Formula	Space group	Theory	Remark	Atomic volume [Å^3/atom]	observed
ordered Bi₂S₀.₅TeSe₁.₅	Cm, #8	r2SCAN+D3(BJ)	-	30	-
A15 V₃Pd	Pm-3n, #223	DFT (r2SCAN)	doubtful: the cells may be in different spin or electronic states, so their differences needn't come from the stated change	14	volume 13.96 Å³/atom (diffraction)
Pt4Se3S	Pm-3m	BEEF-vdW	-	18	-
Nb₂CuC MAX phase	-	DFT (r2SCAN)	-	14	-
ordered Cd₀.₅Zn₀.₅S	I-42d, #122	Stillinger-Weber (force field)	-	22	-
MgZrSb	I4/mmm, #139	PET-OMat-S (machine-learned potential)	-	24	-
Ba₃LaY₃O₉	R3, #146	hybrid DFT (HSE06)	-	18	-
Pd₃Ga	P6₃/mmc, #194	hybrid DFT (HSE06)	-	15	-